Crystal; Symmetry; System; Theory; Remark; Result; lab value
α-Mg₂C₃; -; Ni atom occupying a Mg lattice site, 12.5% Ni doping; GW (G₀W₀@r2SCAN); doubtful; calculated largest spacing between adjacent energy levels near the Fermi level 1.457 eV; -
In₄P₃Sb; No. 25; -; LC-ωPBE; -; "calculated largest spacing between adjacent energy levels near the Fermi level 5.177 eV; calculated HOMO-LUMO energy gap ΔE_HL 5.177 eV"; -
KLaS2; R-3m; -; GW (G₀W₀@HSE06); -; "calculated largest spacing between adjacent energy levels near the Fermi level 4.460 eV; calculated HOMO-LUMO energy gap ΔE_HL 4.460 eV"; KLaS2 (R-3m): band gap = 3.82 eV (doped, band edge in photoluminescence excitation)
Hg₃PI₃; No. 6; Tl atom occupying a Hg lattice site (2-fold site), 1 out of 12; MGGAC; -; "calculated largest spacing between adjacent energy levels near the Fermi level 0.532 eV; calculated HOMO-LUMO energy gap ΔE_HL 0.524 eV"; -
Cu2MnSiS4; Pmn21; neutral Mn vacancy, 32-atom cell; MS-PBEl; -; "calculated largest spacing between adjacent energy levels near the Fermi level 1.228 eV; calculated HOMO-LUMO energy gap ΔE_HL 0.000 eV"; -
Ga5AlN3P3; Cm; neutral P vacancy (site 1 of 3), 36-atom cell; DFT-HSE06; -; "calculated largest spacing between adjacent energy levels near the Fermi level 0.364 eV; calculated HOMO-LUMO energy gap ΔE_HL 0.000 eV"; -
BiSb₃S₆; No. 11; -; r2SCAN+rVV10; -; "calculated largest spacing between adjacent energy levels near the Fermi level 0.982 eV; calculated HOMO-LUMO energy gap ΔE_HL 0.982 eV"; -
epsilon-FeSi; No. 198; -; HISS; -; "calculated largest spacing between adjacent energy levels near the Fermi level 1.987 eV; calculated HOMO-LUMO energy gap ΔE_HL 1.987 eV"; "band gap = 0.06 eV (cubic, approximate, below 100 K; gap closes at higher temperature)"
barium strontium lead selenide (Ba₂SrPbSe₄); No. 10; -; DFT-HSE06; -; "calculated largest spacing between adjacent energy levels near the Fermi level 2.854 eV; calculated HOMO-LUMO energy gap ΔE_HL 2.854 eV"; -
scandium zinc gallium oxide (ScZnGaO₄); No. 74; Mg atom occupying a Ga lattice site, 1 out of 4; DFT-r2SCAN; -; "calculated largest spacing between adjacent energy levels near the Fermi level 3.653 eV; calculated HOMO-LUMO energy gap ΔE_HL 0.000 eV"; -
potassium sodium palladium sulfide (KNaPdS₂); No. 36; neutral K interstitial, supercell of 50 atoms; DFT-HSE06; -; "calculated largest spacing between adjacent energy levels near the Fermi level 2.199 eV; calculated HOMO-LUMO energy gap ΔE_HL 0.000 eV"; -
Al₇NAs₆; No. 146; -; DFT-HSE06; -; "calculated largest spacing between adjacent energy levels near the Fermi level 2.009 eV; calculated HOMO-LUMO energy gap ΔE_HL 2.009 eV"; -
Zn₂SSe; No. 6; Br atom occupying a S lattice site (site 3 of 3), 1 out of 6; v2-sregTM; -; "calculated largest spacing between adjacent energy levels near the Fermi level 1.740 eV; calculated HOMO-LUMO energy gap ΔE_HL 0.000 eV"; -
zinc blende BeSe; No. 216; Fe atom occupying a Be lattice site, 1 out of 27; DFT-HSE06; doubtful: differences from other cells or methods may come from unequal k-meshes, smearings or other settings; "calculated largest spacing between adjacent energy levels near the Fermi level 2.476 eV; calculated HOMO-LUMO energy gap ΔE_HL 2.476 eV"; undoped BeSe (F-43m): band gap = 4.0 eV
NiAs-type MgTe; -; Au atom occupying a Mg lattice site, 1 out of 24; DFT-PBEsol; -; "calculated largest spacing between adjacent energy levels near the Fermi level 0.556 eV; calculated HOMO-LUMO energy gap ΔE_HL 0.000 eV"; undoped MgTe (phase not stated): band gap = 3.6 eV
SiGe; No. 8; -; DFT-HSE06; -; "calculated largest spacing between adjacent energy levels near the Fermi level 1.168 eV; calculated HOMO-LUMO energy gap ΔE_HL 1.168 eV"; Si0.5Ge0.5 (alloy, amorphous): optical gap = 1.45 eV (film, hydrogenated a-Si,Ge:H, about 50 at.% Ge, glow discharge, Tauc plot)
wolframite-type NbScO₄; No. 13; S atom occupying an O lattice site (next to 1 Nb and 2 Sc), 1 out of 16; B3PW91; -; "calculated largest spacing between adjacent energy levels near the Fermi level 4.100 eV; calculated HOMO-LUMO energy gap ΔE_HL 4.100 eV"; undoped NbScO4 (monoclinic wolframite-type, P2/c): band gap = 4.8 eV (powder, UV-vis diffuse reflectance)
ZnCd₅S₃Se₃; No. 156; neutral Cd vacancy (site 1 of 5), supercell of 36 atoms; DFT (LDA); doubtful; calculated largest spacing between adjacent energy levels near the Fermi level 0.510 eV; -
scandium indium nitride (ScIn₇N₈); No. 12; -; HISS; -; "calculated largest spacing between adjacent energy levels near the Fermi level 2.078 eV; calculated HOMO-LUMO energy gap ΔE_HL 2.078 eV"; -
In₅P₃AsSb; No. 8; neutral P vacancy (site 2 of 3), supercell of 30 atoms; DFT-HSE06; -; "calculated largest spacing between adjacent energy levels near the Fermi level 0.311 eV; calculated HOMO-LUMO energy gap ΔE_HL 0.000 eV"; -
NaCaCoH6; F-43m; neutral Na vacancy, 36-atom cell; DFT-HSE06; -; "calculated largest spacing between adjacent energy levels near the Fermi level 2.682 eV; calculated HOMO-LUMO energy gap ΔE_HL 0.000 eV; net spin magnetic moment per cell 1 μB; largest local magnetic moment (spin contribution) 0.307 μB"; -
MoWS₂Se₂; No. 31; Nb atom occupying a W lattice site, 1 out of 4; DFT (LDA); -; "calculated largest spacing between adjacent energy levels near the Fermi level 0.491 eV; calculated HOMO-LUMO energy gap ΔE_HL 0.000 eV"; MoWS2Se2 (alloy, P63/mmc): optical gap = 1.74 eV (nanostructure, UV-Vis absorbance)
cadmium mercury zinc sulfide (CdHgZn₂S₄); No. 6; Cu atom occupying a Cd lattice site, 1 out of 4; DD-RSH-CAM; doubtful; calculated largest spacing between adjacent energy levels near the Fermi level 2.396 eV; -
SrGa2Se2Te2; Cccm; Cl substituting for Se, 1 in 8; DFT-HSE06; -; "calculated largest spacing between adjacent energy levels near the Fermi level 1.742 eV; calculated HOMO-LUMO energy gap ΔE_HL 0.000 eV"; -